Task: estimate the DFT-r2SCAN result for trigonal Ba3 O9 Pb2 Zr1 in No. 164 (same cell size and shape as Ba3ZrTi2O9).
Answer: GH 112.2 GPa, E_VRH 293.8 GPa, C11 398.7 GPa, C12 174.5 GPa and C13 196.9 GPa

Q: What does DFT-PBEsol give for cubic CsGeI3 in Pm-3m?
A: The bulk modulus B0 is 22 GPa.

Q: What does DFT (LDA) give for cubic Ga1 In3 P4 in No. 217?
A: The DOS within ~0.2 eV of EF is 0.366 states/eV per atom.

Q: What does GW (G0W0 from PBEsol) give for epsilon-FeSi (+0.8% (001) biaxial strain)?
A: The calculated bandgap energy is 0.22 eV.
Experiment gives unstrained FeSi (B20 cubic chiral, P213) a band gap of 0.06 eV (single crystal, electrical resistivity).

Q: What does PBE+D3(BJ) give for hexagonal As2 Bi1 Cl2 Sb1 in No. 187?
A: The DOS within ~0.2 eV of EF is 0.521 states/eV per atom.

Q: What does DFT-PBE give for a sheet of PbO (+3% biaxial strain in its plane)?
A: The electron affinity (EA) is 2.21 eV.

Q: What does PET-OMAD-S (machine-learned potential) give for trigonal N3 V2 Zr1 in No. 164 (remark: without LO-TO splitting)?
A: The ω_max(Γ) is 606 cm⁻¹.

Task: estimate the DFT-PBE result for Sr3CaNb2O9 in P-3m1.
Answer: harmonic average of the effective mass of holes over crystal directions 1.684 mₑ